DFT (r2SCAN) predicts that Ti5In6 (Immm) has a volume of 20 Å³/atom.
r²SCAN+rVV10 gives Rb2NbCl6 (Fm-3m) a volume of 27 Å³/atom.
DFT (r2SCAN) gives FeIr3 (Imm2) a volume of 14 Å³/atom.
DFT (r2SCAN) predicts that Ag5In2 (C2/c) has a volume of 19 Å³/atom.
r²SCAN+U+rVV10 predicts that FeUI6 (C2/m) has a volume of 40 Å³/atom.
DFT (r2SCAN) predicts that MoFeNiRh (I-4m2) has a volume of 13 Å³/atom.
DFT (r2SCAN) gives BaPtRhO6 (P312) a volume of 15 Å³/atom.
DFT (r2SCAN) predicts that LiH2As3O9 (P21/c) has a volume of 12 Å³/atom. Experiment gives LiH2As3O9 (P21/c) a volume of 12.15 Å³/atom (293 K, diffraction).
r²SCAN+rVV10 gives AuI3 (P-1) a volume of 37 Å³/atom.
DFT (r2SCAN) gives La4Pd3Ge (Pmm2) a volume of 26 Å³/atom.
r²SCAN+rVV10 gives C10H8I2N2O2Pb (C2/c) a volume of 14 Å³/atom.
r²SCAN+rVV10 gives RbAgSb2S4 (C2/c) a volume of 28 Å³/atom.
r²SCAN+rVV10 predicts that C14H8Br6 (P-1) has a volume of 14 Å³/atom.
r²SCAN+rVV10 predicts that Cs3La2CeTe6 (C2/m) has a volume of 43 Å³/atom.
DFT (r2SCAN) gives Ba2UVS6 (Fm-3m) a volume of 25 Å³/atom.
DFT (r2SCAN) gives AgAu3Zn5 (P63/mcm) a volume of 16 Å³/atom.